{"formula": "gadolinium bismuth oxide Gd₃Bi₂O₈", "sg": "Cm", "xc": "r2SCAN", "largest atom-resolved magnetic moment [μ_B]": 6.87, "magnetic polarization J [T]": 0.00, "energy of the lowest non-ferromagnetic order relative to the ferromagnetic state [meV per magnetic atom]": -4}
{"formula": "Ni31Si", "sg": "I4/mmm", "xc": "r2SCAN", "largest atom-resolved magnetic moment [μ_B]": 0.82, "magnetic polarization J [T]": 0.74, "abs((N_↑ − N_↓)/(N_↑ + N_↓)) at E_F [%]": 75, "energy of the lowest non-ferromagnetic order relative to the ferromagnetic state [meV per magnetic atom]": 29}
{"formula": "FeCo4Ga", "sg": "P3m1", "xc": "r2SCAN", "largest atom-resolved magnetic moment [μ_B]": 3.00, "magnetic polarization J [T]": 1.67, "abs((N_↑ − N_↓)/(N_↑ + N_↓)) at E_F [%]": 58, "energy of the lowest non-ferromagnetic order relative to the ferromagnetic state [meV per magnetic atom]": 83}
{"formula": "zirconium cobalt germanide Zr₄Co₇Ge₆", "sg": "Im3̄m", "xc": "r2SCAN", "largest atom-resolved magnetic moment [μ_B]": 1.16, "magnetic polarization J [T]": 0.05, "abs((N_↑ − N_↓)/(N_↑ + N_↓)) at E_F [%]": 94, "energy of the lowest non-ferromagnetic order relative to the ferromagnetic state [meV per magnetic atom]": -18}
{"formula": "Gd₂O₂Se", "sg": "P3̄m1", "xc": "r2SCAN", "largest atom-resolved magnetic moment [μ_B]": 6.86, "magnetic polarization J [T]": 0.00, "energy of the lowest non-ferromagnetic order relative to the ferromagnetic state [meV per magnetic atom]": -6}
{"formula": "Fe-Ni compound Fe₄Ni₃", "sg": "P1̄", "xc": "r2SCAN", "largest atom-resolved magnetic moment [μ_B]": 2.93, "magnetic polarization J [T]": 1.98, "abs((N_↑ − N_↓)/(N_↑ + N_↓)) at E_F [%]": 60, "energy of the lowest non-ferromagnetic order relative to the ferromagnetic state [meV per magnetic atom]": 52}
{"formula": "Y3HfO6", "sg": "P21/m", "xc": "r2SCAN", "largest atom-resolved magnetic moment [μ_B]": 0.17, "magnetic polarization J [T]": 0.00, "energy of the lowest non-ferromagnetic order relative to the ferromagnetic state [meV per magnetic atom]": -72}
{"formula": "barium bismuth iron sulfide Ba₂BiFeS₅", "sg": "Pnma", "xc": "r²SCAN+rVV10", "largest atom-resolved magnetic moment [μ_B]": 3.47, "magnetic polarization J [T]": 0.00, "energy of the lowest non-ferromagnetic order relative to the ferromagnetic state [meV per magnetic atom]": -16, "experiment": "ordered moment 3.78 μB (for Fe, at a low temperature, by neutron diffraction, on a powder)"}
{"formula": "Sn₈Cd₄Be₃TiP₁₆", "sg": "I4̄", "xc": "r2SCAN", "largest atom-resolved magnetic moment [μ_B]": 1.03, "magnetic polarization J [T]": 0.00, "energy of the lowest non-ferromagnetic order relative to the ferromagnetic state [meV per magnetic atom]": -34}
{"formula": "molybdenum oxide Mo₂O₃", "sg": "R3̄c", "xc": "HSE06", "largest atom-resolved magnetic moment [μ_B]": 1.07, "magnetic polarization J [T]": 0.00}
{"formula": "ZnScMo3O8", "sg": "Cc", "xc": "r²SCAN+U", "remark": "the magnetic order is undecided", "largest atom-resolved magnetic moment [μ_B]": 1.64, "magnetic polarization J [T]": 0.00, "energy of the lowest non-ferromagnetic order relative to the ferromagnetic state [meV per magnetic atom]": -72}
{"formula": "KCrF6", "sg": "R-3", "xc": "r²SCAN+U", "remark": "the magnetic order is undecided", "largest atom-resolved magnetic moment [μ_B]": 0.87, "magnetic polarization J [T]": 0.11, "energy of the lowest non-ferromagnetic order relative to the ferromagnetic state [meV per magnetic atom]": 0.0}
{"formula": "cobalt silicide Co₃Si", "sg": "P6₃/mmc", "xc": "r2SCAN", "largest atom-resolved magnetic moment [μ_B]": 1.43, "magnetic polarization J [T]": 1.09, "abs((N_↑ − N_↓)/(N_↑ + N_↓)) at E_F [%]": 28, "energy of the lowest non-ferromagnetic order relative to the ferromagnetic state [meV per magnetic atom]": 15}
{"formula": "bismuth iron oxide Bi₅Fe₂O₁₂", "sg": "C2/m", "xc": "r²SCAN+U", "remark": "the magnetic order is undecided", "largest atom-resolved magnetic moment [μ_B]": 3.93, "magnetic polarization J [T]": 0.41, "abs((N_↑ − N_↓)/(N_↑ + N_↓)) at E_F [%]": 96, "energy of the lowest non-ferromagnetic order relative to the ferromagnetic state [meV per magnetic atom]": 0.0}
{"formula": "Y-Ti-Co compound Y₂Ti₂Co₁₅", "sg": "R3̄m", "xc": "r2SCAN", "largest atom-resolved magnetic moment [μ_B]": 1.84, "magnetic polarization J [T]": 1.00, "abs((N_↑ − N_↓)/(N_↑ + N_↓)) at E_F [%]": 40}
{"formula": "Mn-Ga-Al compound Mn₃Ga₂Al₂", "sg": "I4/mmm", "xc": "r2SCAN", "largest atom-resolved magnetic moment [μ_B]": 3.23, "magnetic polarization J [T]": 0.40, "abs((N_↑ − N_↓)/(N_↑ + N_↓)) at E_F [%]": 13, "energy of the lowest non-ferromagnetic order relative to the ferromagnetic state [meV per magnetic atom]": -35}